Calculations on Mg16Cr3S19 (space group R3) with DFT-r2SCAN yield a shear modulus μ of 57 GPa and a Young's modulus (Y) of 138 GPa.
Calculations on MgTi$_4$Ni$_4$ZnGe$_5$ (space group R3m) with DFT-HSE06 yield a theoretical band gap of 0.12 eV.
With DFT-r2SCAN, we obtain for alpha-SnO a volumetric mass density of 6.25 g/cm^3, an energy above the lowest-energy combination of other phases of 41 meV per atom and an E$_{coh}$ of 4.41 eV/atom. Experimentally, it has a density of 6.446 g/cm³ (tetragonal, 273 K) and a cohesive energy of 833 kJ/mol (heats of formation).
Calculations on YReBeB$_3$ (space group Pbam) with DFT-r2SCAN yield a net spin moment of 0.00 Bohr magnetons per atom.
Calculations on CsRbCd$_2$MnTe$_4$(100) (space group Ima2) with r2SCAN+rVV10 yield a specific surface energy of 0.29 J m⁻².
Calculations on CaTm$_3$HO$_2$F$_6$ (space group P2$_1$/m) with DFT-r2SCAN (remark: 4f levels left out) yield a theoretical minimum direct energy gap of 4.92 eV.
With r2SCAN+rVV10, we obtain for BPH$_4$ (space group P2$_1$2$_1$2$_1$) a bulk modulus B$_0$ of 9 GPa.
With AMSET without the carriers' screening of phonons (r2SCAN's bands fitted to HSE06's, with spin-orbit coupling), we obtain for LiCu2VO4 (space group I-42m) (temperature: 600, bands: hse06, carriers: holes, doping: 19) an AMSET hole drift mobility at T = 600 K of 1 cm² V⁻¹ s⁻¹, a μ$_h$ (AMSET, 600 K, second-best axis) of 1 cm² V⁻¹ s⁻¹, a fraction of hole scattering due to polar phonons in the pure crystal at 600 K of 87 %, a Fröhlich scattering rate for holes in the pristine material at 600 K of 271.1 per ps, a hole mobility at p = 10¹⁹ cm⁻³ and 600 K (AMSET) of 1 cm² V⁻¹ s⁻¹ and a p-type conductivity at p = 10¹⁹ cm⁻³ and 600 K (AMSET) of 1 S/cm.
With DFT-r2SCAN, we obtain for Nb5TcNi2B6 (space group Cm) a V/N of 10.9 A^3/atom.
Calculations on Bi$_7$TaO$_{16}$ (space group P-1) with DFT-HSE06 yield a theoretical band gap of 2.48 eV.
Calculations on Cs2PdC2 (space group P-3m1) with r2SCAN+rVV10 yield a volumetric mass density of 4.59 g/cm^3, an energy above the lowest-energy combination of other phases of -3 meV per atom and an E$_{coh}$ of 4.33 eV/atom.
With DFT-r2SCAN, we obtain for CoCuAl$_3$ (space group P3m1) an enthalpy of formation of -0.37 eV/atom.
With r2SCAN with the gap of G0W0 from r2SCAN, with independent particles, we obtain for KTaN$_2$ (space group I-42d) (gap: G0W0, wavelength: 248, period: 100, width: 30, height: 130) a n (film, λ = 248 nm) of 2.70 and a 248 nm k value of the film of 1.62.
Calculations on rock-salt AgI with DFT-HSE06 yield a V/N of 29.2 A^3/atom. In the lab, AgI (P6mm) shows a volume of 34.45 Å³/atom (diffraction).
With r2SCAN+rVV10, we obtain for SnSbSe$_3$ (space group R3m) a volumetric mass density of 6.01 g/cm^3, an energy above the lowest-energy combination of other phases of 49 meV per atom, an E$_{coh}$ of 3.20 eV/atom and a density of states at the Fermi level of 0.57 per eV per atom.
Calculations on Li$_3$MgHf$_{12}$N$_{16}$ (space group Im-3m) with DFT-r2SCAN yield a transparency bandwidth above the lowest plasmon energy of 0.45 eV, a width of the energy window where the principal components of Re ε differ in sign of 0.00 eV, a chroma of 47, a perceptual lightness L* of 37, a CIELAB a* of 46 and a b* of -12.